Calculated properties

formula	space group	case	functional	remark	result	lab value
w-BN	P63mc	-0.5% biaxial strain in the (11-20) plane	DFT (r2SCAN)	-	average volume per atom 5.9 Å³ per atom	unstrained BN (F-43m): volume = 5.91 Å³/atom (diffraction)
B$_{4}$NP$_{2}$As	Cm	-	MACE-MPA-0 (machine-learned potential)	-	formation enthalpy -0.20 eV per atom	-
CaMgGa$_{2}$	Fm-3m	-	DFT (r2SCAN)	-	density 4.004 g/cm3; average distance from each atom to its closest neighbor 3.017 Å; lattice parameter a 6.966 Å; Ga-site bond length averaged over the 8 nearest neighbours 3.017 Å	-
BiSc$_{3}$Se$_{6}$	Pm	-	rVV10	-	effective mass of electrons 0.93 m₀	-
Na2Te5	C2/m	-	DFT (r2SCAN)	without LO-TO splitting	highest phonon wavenumber at q = 0 (without LO–TO splitting) 172 cm⁻¹	-
RbKAlF5	Pmmm	+4.5% shear strain between [010] and [100]	vdW-DF3-opt2	-	theoretical minimum direct energy gap 6.073 eV	-
TaMnIrTl	F-43m	-	r2SCAN+rVV10	-	average volume per atom 15.7 Å³ per atom	-
Pt	Fm-3m	under uniaxial strain of +2% in the [001] direction	SCAN	-	basal-plane resistivity scaling figure of merit (ρ$_{0λ}$) 3.507 10⁻¹⁶ Ω m²; c-axis resistivity scaling figure of merit (ρ$_{0λ}$) 3.610 10⁻¹⁶ Ω m²; ΔE vs. the undeformed cell 2.281 meV/atom; σ (uniaxial, tension positive) 2.817 GPa	-
Ba$_{2}$Tl$_{2}$O$_{5}$	Ima2	-	DFT-PBEsol	-	average volume per atom 18.0 Å³ per atom	Ba2Tl2O5 (Pnma): volume = 18.17 Å³/atom (diffraction)
Sr$_{2}$TeCl$_{2}$	P-3m1	-	DFT-PBEsol	-	B$_{0}$ 37 GPa	-
Ti$_{5}$In	P-62m	-	SevenNet-l3i5 (machine-learned potential)	-	B$_{0}$ 107 GPa	-
LaPd$_{2}$In	R-3m	-	DFT-PBEsol	-	DOS near E$_{F}$ (about ±0.2 eV) 0.528 states/eV per atom; average band velocity magnitude at E$_{F}$ 5.602 10⁵ m/s; Hill-averaged shear modulus G$_{H}$ 32.12 GPa; Young's modulus (Voigt–Reuss–Hill average) 85.40 GPa; elastic constant C$_{11}$ 149.7 GPa; elastic constant C$_{12}$ 77.56 GPa	-